Computed values

When TiNb2 (space group I4/mmm) is calculated with r²SCAN, the formation enthalpy is 0.1 eV atom⁻¹.
When SrMg2P2 (space group P-3m1) is calculated with r²SCAN, the formation enthalpy is -1.2 eV atom⁻¹.
We ran r²SCAN on LuIr₂Be₂ (space group I4/mmm, no. 139) and found that its formation enthalpy is -0.6 eV atom⁻¹.
We ran HSEsol on wurtzite AlAs (space group P63mc) and found that its formation enthalpy is -0.6 eV atom⁻¹. When AlAs (F-43m) is measured, the formation enthalpy is -116.32 kJ/mol (298.15 K).
When Zr₃TaN₄ (space group Pm3̄m, no. 221) is calculated with r²SCAN, the formation enthalpy is -1.7 eV atom⁻¹.
We ran r²SCAN on BeZnGe₂As₄ (space group I4̄2m, no. 121) and found that its formation enthalpy is -0.2 eV atom⁻¹.
When Na₄B₅C₅ (space group C2/m, no. 12) is calculated with r²SCAN, the formation enthalpy is -0.1 eV atom⁻¹.
When ordered Mg₀.₇₅Cd₀.₂₅Sb₂ (space group P1, no. 1) is calculated with r²SCAN+rVV10, the formation enthalpy is -0.1 eV atom⁻¹.
When Cs₃BaBiZrTe₃ (space group P2₁/c, no. 14) is calculated with r²SCAN, the formation enthalpy is -1.2 eV atom⁻¹.
We ran r²SCAN+rVV10 on Zr2InN (space group P63/mmc) and found that its formation enthalpy is -1.3 eV atom⁻¹.
When LiTi3Pd2O (space group Fd-3m) is calculated with r²SCAN, the formation enthalpy is -1.1 eV atom⁻¹.
We ran r²SCAN on NiCu₅Zn₂ (space group I4/mmm, no. 139) and found that its formation enthalpy is -0.1 eV atom⁻¹.
We ran r²SCAN on Tl₄AgGaTe₄ (space group P4̄2m, no. 111) and found that its formation enthalpy is -0.3 eV atom⁻¹.
We ran r²SCAN on HfNbAs (space group Pnma, no. 62) and found that its formation enthalpy is -0.9 eV atom⁻¹.
When NaLiBrCl (space group R3m, no. 160) is calculated with r²SCAN, the formation enthalpy is -1.9 eV atom⁻¹.
When Bi₃Ti₃O₁₁ (space group P2/c, no. 13) is calculated with r²SCAN, the formation enthalpy is -2.3 eV atom⁻¹.
We ran r²SCAN on Lu₂CrTh₃O₁₂ (space group P4̄2m, no. 111) and found that its formation enthalpy is -3.6 eV atom⁻¹.
We ran r²SCAN+rVV10 on 6R-TaS₂ (space group R3m, no. 160) and found that its formation enthalpy is -1.2 eV atom⁻¹. In experiments on TaS2 (phase not stated), the formation enthalpy is -354 kJ/mol (298.15 K).
When Rb₂PdAs₂ (space group Cmcm, no. 63) is calculated with r²SCAN+rVV10, the formation enthalpy is -0.6 eV atom⁻¹.
We ran r²SCAN on Cu₂CdO₄ (space group I4₁/a, no. 88) and found that its formation enthalpy is -0.9 eV atom⁻¹.
When KGeH₃ (space group Pnma, no. 62) is calculated with r²SCAN, the formation enthalpy is -0.2 eV atom⁻¹.
We ran r²SCANh on ordered ZnTe₀.₅S₀.₅ (space group I4̄2d, no. 122) and found that its formation enthalpy is -0.8 eV atom⁻¹.
When AlGePN4 (space group I212121) is calculated with r²SCAN, the formation enthalpy is -0.7 eV atom⁻¹.
We ran r²SCAN+U on Cu2ZnPdO4 (space group Cmmm) and found that its formation enthalpy is -1.0 eV atom⁻¹.
When SbAs (space group P6₃mc, no. 186) is calculated with r²SCAN+D4, the formation enthalpy is 0.0 eV atom⁻¹.
We ran r²SCAN+rVV10 on L10 CuAu (space group P4/mmm, no. 123) and found that its formation enthalpy is -0.1 eV atom⁻¹. When it is measured, the formation enthalpy is -18 kJ/mol (at 320 K, by liquid tin solution calorimetry).
We ran PBEsol on Zr₂BeBN (space group R3m, no. 160) and found that its formation enthalpy is -1.2 eV atom⁻¹.
We ran r²SCAN on WRe₂N (space group P6̄m2, no. 187) and found that its formation enthalpy is 0.0 eV atom⁻¹.
When Cs₂AlOHF₅ (space group P2, no. 3) is calculated with r²SCAN+rVV10, the formation enthalpy is -3.0 eV atom⁻¹.
When HfRuTe (space group F4̄3m, no. 216) is calculated with r²SCAN, the formation enthalpy is -0.7 eV atom⁻¹.
We ran r²SCAN on Na₇CN₂ (space group C2/m, no. 12) and found that its formation enthalpy is -0.3 eV atom⁻¹.
We ran r²SCAN on AcCd₂ (space group P6/mmm, no. 191) and found that its formation enthalpy is -0.4 eV atom⁻¹.